Q: What does PBE give for eta-AuSn₄ (Ccce, #68)?
A: The unit cell dimension a is 6.683 Å, the lattice constant b is 11.99 Å, the lattice parameter c is 6.563 Å, the D_calc is 8.486 g/cm^3, the mean NN distance is 2.909 Å and the shortest Sn–X distance (X in the first shell) is 2.909 Å.
When it is measured, a = 6.547, b = 11.757, c = 6.496 Å (X-ray diffraction, on the paper's own axes). When AuSn4 (Aea2) is measured, the density is 8.931 g/cm³ (297.8 K, specific gravity of alloy at this composition).

Task: estimate the LDA result for GeBiSbSe₄ (R3m, #160).
Answer: formation energy per atom -0.24 eV atom⁻¹

Q: What does rev-vdW-DF2 give for Ge4S2SeTe (Pmm2)?
A: The calculated minimum direct band gap is 0.458 eV.

Q: What does rev-vdW-DF2 give for rhodium ditelluride (P3̄m1, #164) (lattice fixed to that of CoTe₂)?
A: The in-plane ρλ product is 10.30 10⁻¹⁶ Ω m² and the c-axis resistivity–mean free path product is 15.88 10⁻¹⁶ Ω m².

Q: What does PBE give for KLaSn₂O₆ (P4/mmm, #123)?
A: The calculated bandgap is 1.32 eV.

Task: estimate the PET-OMat-S (machine-learned potential) result for Cd₃BeSe₄ (Cmmm, #65).
Answer: frequency of the lowest Γ-point optical mode (negative values denote imaginary frequencies) -239.7 cm⁻¹

Task: estimate the BLYP+U result for CaCoO2 (P4/mmm) (+0.8% uniaxial strain along [100]) (remark: doubtful: it includes the strain energy of another functional's geometry).
Answer: ΔE vs. the undeformed cell -1.609 meV/atom

Q: What does LDA give for KCrSe2 (R-3m)?
A: The magnetic moment per atom is 0.75 Bohr magnetons per atom.
As measured, it has a saturation moment per atom of 0.6825 μB (in a saturating field, 2 K, vibrating-sample magnetometry).

Q: What does PBE give for body-centered cubic aluminum (remark: doubtful)?
A: The energy relative to hcp is 71.91 meV/atom.

Task: estimate the PET-OMat-S (machine-learned potential) result for CdZnSeTe (R3m, #160) (-3.6% biaxial strain parallel to (101̄0)).
Answer: volume per atom 28.5 A^3/atom

Task: estimate the rev-vdW-DF2 result for MgGeO₂ (P4mm, #99) (lattice fixed to that of MgSnO₂).
Answer: calculated bandgap 1.49 eV

Q: What does PET-MAD-S 1.6 (machine-learned potential) give for WMoP₃As (Cm, #8)?
A: The formation energy per atom is -0.40 eV atom⁻¹.

Q: What does PBE+U give for CaMnCo₄O₈ (F4̄3m, #216)?
A: The volume per atom is 10.5 A^3/atom.

Task: estimate the PET-OMat-S (machine-learned potential) result for Fe₂Rh₃In (P3̄m1, #164) (-0.5% biaxial strain parallel to (112̄0)).
Answer: ΔE vs. the undeformed cell 0.636 meV/atom and direction-averaged in-plane stress σip (positive for tension) -1.398 GPa

Q: What does LDA give for famatinite-type Cu₃AsSe₄ (under 6 GPa)?
A: The volume change is -6.284 %.

Q: What does r2SCAN give for MgGePBi (R3m, #160) (under 8 GPa)?
A: The average vF is 9.760 10⁵ m/s.